First-principles data

Within DFT (PBEsol), anti-CdI2-type Ti2O [P-3m1] (remark: without LO-TO splitting) is found to have a maximum zone-center phonon frequency (no LO-TO splitting) of 506 cm-1.

Within r2SCAN meta-GGA, K3SbSe3 [R3m] is found to have a mh* (harmonic average over directions) of 1.103 m_0.

Within AM05, BaBeSbH [P3m1] is found to have a mh* (harmonic average over directions) of 0.717 m_0.

RbMg4P2As [P4/mmm] was studied in HSE06 hybrid DFT, where its theoretical energy gap equals 1.8 eV.

Within HSE06 hybrid DFT, Ga7AlN5As3 [P3m1] ((0001) biaxial strain, ε∥ = -4.5%, ε⊥ = 0) is found to have a theoretical energy gap of 0.0 eV.

Within rVV10, Ta2W4Mo [R-3m] (+1.6% uniaxial strain along [0001]) is found to have a N(E) within ~0.2 eV of EF of 0.381 states/eV per atom, a strain energy per atom of 3.202 meV atom⁻¹ and a uniaxial stress (tension positive) of 3.699 GPa.

Within DFT-LDA, K3NaC4N4 [Fmm2] is found to have an average volume per atom of 19 Å^3/atom.

Mg3BAsO3 [P63/mmc] was studied in HSE06 hybrid DFT, where its theoretical minimum vertical band gap equals 1.503 eV.

ordered CdS0.25Se0.5Te0.25 [I-4] was studied in DFT (PBEsol), where its calculated density equals 5.567 g cm⁻³, its average distance from each atom to its closest neighbor equals 2.598 Å, its a equals 6.122 Å, its unit-cell parameter c equals 12.21 Å and its mean interatomic distance between cadmium and its 4 nearest neighbouring atoms equals 2.651 Å.

Within r2SCAN meta-GGA, cuprite (cuprous oxide) is found to have a formation energy from the elements of -0.5 eV per atom. In the lab, it shows a formation enthalpy of -167.4 kJ/mol (298 K).

La2Si2Te [R-3m] was studied in HSE06 hybrid DFT, where its theoretical energy gap equals 0.0 eV.

MnNi2Ga [P4/mmm] was studied in HSE06 hybrid DFT (remark: doubtful: it relaxed to a cell whose proportions differ from the given one's by over 8%; without LO-TO splitting), where its maximum zone-center phonon frequency (no LO-TO splitting) equals 272 cm-1.

Within WC, La2AgSi [Pmmm] is found to have a N(E) within ~0.2 eV of EF of 0.794 states/eV per atom and a Fermi velocity averaged over the Fermi surface of 3.325 10⁵ m/s.

CaCu5-type SrPt5 (under biaxial strain of -2.4% in the (10-10) plane) was studied in r2SCAN meta-GGA, where its average volume per atom equals 18 Å^3/atom. Experiment gives unstrained SrPt5 (P6/mmm) a volume of 18.35 Å³/atom (diffraction).

B2 CoGa (+4.5% shear, axes [001] and [110]) was studied in HSE06 hybrid DFT, where its lowest optical phonon frequency at Γ (imaginary shown as negative) equals 212.4 cm-1.

Within HSE06 hybrid DFT, Ba2PdAuP2 [P-6m2] is found to have a lowest optical phonon frequency at Γ (imaginary shown as negative) of 59.50 cm-1.

W2IrPt [Pmmm] was studied in TM, where its theoretical energy gap equals 0.0 eV.

Within PET-OMAD-S (machine-learned potential), Y3PdIn2 [P-3m1] is found to have a G_Hill of 11.83 GPa, an aggregate Young's modulus Y (VRH) of 33.57 GPa, an elastic stiffness constant C11 of 96.00 GPa, an elastic stiffness constant C12 of 68.02 GPa, an elastic stiffness constant C13 of 42.72 GPa and an elastic stiffness constant C33 of 118.0 GPa.

Ru2PtPd [P4/mmm] was studied in r2SCAN meta-GGA, where its average volume per atom equals 14 Å^3/atom.

Within AM05, SrLaPt2Sb2 [P-3m1] is found to have a N(E) within ~0.2 eV of EF of 0.484 states/eV per atom.

Within r2SCAN meta-GGA, Ce2BiO2 [I4/mmm] is found to have a magnetic moment per atom of 0.3 μB per atom.

Ir5RhSi4 [C2/m] was studied in DFT (PBEsol), where its lowest optical phonon frequency at Γ (imaginary shown as negative) equals 82.55 cm-1.

HgBe4Se4Te [Imm2] was studied in PET-OMAD-S (machine-learned potential), where its average volume per atom equals 20 Å^3/atom.

Sc2S2Se [Immm] was studied in PET-OMat-S+D3(BJ) (machine-learned potential), where its incompressibility equals 56 GPa.